Q: What does DFT (r2SCAN) give for C2Mo3N4Ti3 [P3m1]?
A: The calculated band gap is 0.00 eV.

Q: What does PET-MAD-S 1.6+D3(BJ) (machine-learned potential) give for cubic boron phosphide?
A: The volume is 11.6 Å³/atom.
In the lab, BP (F-43m) shows a volume of 11.77 Å³/atom (diffraction).

Task: estimate the PET-OMAD-S (machine-learned potential) result for a two-dimensional crystal of HfSe8Sn3 (biaxial in-plane strain ε = -1%).
Answer: energy relative to the unstrained cell 1.956 meV/atom and mean in-plane stress, positive in tension -0.773 N/m

Task: estimate the AM05 result for HfSi8Ti7 [Fmmm].
Answer: density of states within about 0.4 eV of the Fermi level 0.603 states/eV per atom

Q: What does GW (G0W0@PBE) give for GaInN2 [P-4m2] (under uniaxial strain of +3% in the [001] direction)?
A: The calculated smallest direct gap is 0.782 eV.
In the lab, In0.5Ga0.5N (alloy, wurtzite, P63mc) shows a band gap of 1.75 eV (film, 295 K, optical absorption).

Q: What does rev-vdW-DF2 give for MnFeSe2 [P-4m2] (-1.2% biaxial strain in the (001) plane)?
A: The net moment is 0.79 μB/atom.

Task: estimate the DFT (PBEsol) result for SrCaAsI [Pmm2].
Answer: hole mass (harmonic mean over directions) 0.848 m_e

Task: estimate the DFT (PBEsol) result for AlAs5Ga7P3 [Cm] (under biaxial strain of +0.8% in the (001) plane).
Answer: energy relative to the unstrained cell 1.010 meV/atom and mean in-plane stress, positive in tension 1.124 GPa

Task: estimate the DFT-LDA result for hexagonal zinc sulfide (under uniaxial strain of -3% in the [11-20] direction).
Answer: energy relative to the unstrained cell 5.247 meV/atom and uniaxial stress, positive in tension -2.951 GPa

Task: estimate the PBE+U result for BEu2MgSi2 [Fddd].
Answer: net moment 2.39 μB/atom

Q: What does DFT (PBE) give for Ba3O9Ti2Zr [Amm2] (under uniaxial strain of -1% in the [100] direction)?
A: The longest distance from Zr to its first shell of neighbours is 2.244 Å and the mean transverse strain is 0.450 %.

Task: estimate the DFT (PBE) result for As2Ga5P2Sb [I-4m2] (remark: doubtful: the gap is so narrow that the bands may be inverted).
Answer: mean electron mass 0.02 m_e